Task: estimate the PBEsol result for AlCu intermetallic (#221).
Answer: atomic volume 13 Å^3/atom
Experimentally, AlCu (C2/m) has a volume of 14.03 Å³/atom (diffraction).

Task: estimate the MACE-MPA-0 (machine-learned potential) result for LiNbO3-type InFeO<sub>3</sub> (remark: not the ground state).
Answer: atomic volume 12 Å^3/atom
In experiments on InFeO3 (P63/mmc), the volume is 11.67 Å³/atom (296 K, diffraction).

Task: estimate the PET-OMat-S (machine-learned potential) result for ZrTa<sub>6</sub>C<sub>7</sub> (zirconium tantalum carbide) (#166).
Answer: atomic volume 11 Å^3/atom

Task: estimate the PET-OMat-S (machine-learned potential) result for YIn<sub>2</sub>N<sub>3</sub> (yttrium indium nitride) (#71) (biaxial ε<sub>∥</sub> = +0.8%, (001) plane).
Answer: atomic volume 14 Å^3/atom